trigonal LaAl2Ge2(10-11) (space group P-3m1, No. 164) / DFT-r2SCAN / vacuum work function: 3.33 eV
trigonal SmCrTeO6 (space group P-31c, No. 163) / r²SCAN+U / bulk modulus: 158 GPa
rhombohedral InSbTe3 (space group R3m, No. 160) / QSGW with the vertex / fundamental gap from vertex-corrected quasiparticle self-consistent GW: 0.00 eV
tetragonal ScTiO(110) (space group P4/nmm, No. 129) / DFT-r2SCAN (remark: on (110), N next to Sc, H to Sc and Ti) / kinetic barrier to dissociation of surface-bound NH3 with the r2SCAN meta-GGA: 0.62 eV / E_TS(NH3 dissociation, r²SCAN): -0.419 eV
RbPaO3 (space group Pm-3m) / DFT-r2SCAN / formation energy: -3.36 eV/atom
Ag8Mg16InGa7Te32 (space group I-42m) / HSEsol / computed E_gap with SO coupling: 1.86 eV / theoretical density: 4.87 g/cm^3 / E_compound − E_competing phases: 12 meV atom⁻¹
perovskite-type ScRh3B / DFT-r2SCAN / atomic volume: 13.7 Å³/atom [observed: volume 13.56 Å³/atom (diffraction)]
cubic V6FeNi(110) (space group Pm-3, No. 200) / DFT-r2SCAN / vacuum work function: 3.63 eV
tetragonal Pu5AsS4 (space group I4/m, No. 87) / DFT-r2SCAN (remark: 97% if the elements aren't told apart) / dominant facet family's share of the equilibrium crystal shape (ECS) area: 63 %
tetragonal SrZnSe2 (space group I-42d, No. 122) / r²SCAN+rVV10 / atomic volume: 25.9 Å³/atom
KGe3As3 (space group Pnma) / DFT-r2SCAN / formation energy: -0.26 eV/atom
tetragonal Fe4AlSi3 (space group P4/mmm, No. 123), interstitial Ga / DFT-r2SCAN (remark: with one Fe atom pushed out of its site, with the framework broken) / Ga–host binding energy for a single guest atom: -7.81 eV